Simulation summary

With r2SCAN meta-GGA, we obtain for YAl2BN4 (P2/m) a harmonic mean of the directional hole effective masses of 0.460 m₀.
With HSE06 hybrid DFT, we obtain for orthorhombic ordered Sn₀.₇₅Ge₀.₂₅O₂ (#71) (under biaxial strain of -2.4% in the (001) plane, other dimensions fixed) an average nearest-neighbor distance ⟨d_NN⟩ of 1.922 Å, a minimum first-shell distance around O of 1.888 Å and a distance from oxygen to the furthest atom in its first coordination sphere of 2.064 Å.
With HSE06 hybrid DFT, we obtain for tetragonal SnNiPd₂ (#123) (remark: without LO-TO splitting) a maximum zone-center phonon frequency (no LO-TO splitting) of 217 cm-1.
With r2SCAN meta-GGA, we obtain for tetragonal Co₈WTiTa₂ (#115) (under 8 GPa) (remark: doubtful: two programs disagree under PBEsol) a reflectance at 589 nm of 60.14 %, an extinction coefficient κ (λ = 589 nm) of 3.813 and an extinction coefficient κ (λ = 193 nm) of 2.378.
With N12, we obtain for trigonal Ta₂Ag₂MgBaO₈ (#147) a C33 of 117.0 GPa, a C44 of 29.88 GPa, a Hill-averaged Poisson ratio of 0.347, an isotropic aggregate V_P of 4.140 km s⁻¹, an isotropic aggregate V_S of 2.002 km s⁻¹ and a Debye temperature (elastic) of 275.2 K.
With MACE-MPA-0 (machine-learned potential), we obtain for orthorhombic Al₅Ru₂Ti (#47) a volume of 15 Å^3/atom.
Calculations on B2 WMo (Pm-3m) with EAM (force field) yield a volume of 16 Å^3/atom.
Calculations on orthorhombic PbGe₃C (#44) with DFT (PBEsol) yield a D(E) averaged from about 0.2 eV below to about 0.2 eV above E_F of 0.226 states/eV per atom.
With HSE06 hybrid DFT, we obtain for Gd3HfO (P-4m2) a volume of 24 Å^3/atom.
Calculations on orthorhombic W₃VO₈ (#44) with DFT-LDA yield a D(E) averaged from about 0.4 eV below to about 0.4 eV above E_F of 0.337 states/eV per atom.
With r2SCAN meta-GGA, we obtain for orthorhombic Ta₃N₅ (+3% [100] uniaxial strain) a distance from nitrogen to the furthest atom in its first coordination sphere of 2.259 Å and an average Poisson strain of -1.006 %.
With r2SCAN meta-GGA, we obtain for rhombohedral Al₂Au₂Li₂Sr (#166) (with the lattice vectors of SrMg₂Au₂Al₂) a bulk elastic modulus of 33 GPa.
Measurements on Ni2ZrSi2 (I4/mmm) find a volume of 13.61 Å³/atom (diffraction). With r2SCAN meta-GGA, we obtain for tetragonal Ni₂ZrSi₂ (#139) a volume of 14 Å^3/atom.
Calculations on cubic ordered SrHf₀.₅Ti₀.₅O₃ (#225) (under 10 GPa) with DFT (PBEsol) yield an electron band mass of 0.56 m₀.
Measurements on unstrained TaP (I41md) find a band gap of 0 eV (metallic, no gap). With HISS+SOC, we obtain for tetragonal TaP (#109) (+1.6% [110] uniaxial strain) a calculated band-gap energy of 0.0 eV.
With DFT (PBEsol), we obtain for rhombohedral GaY₂Sc₂Sb₅ (#166) a D(E) averaged from about 0.2 eV below to about 0.2 eV above E_F of 0.508 states/eV per atom.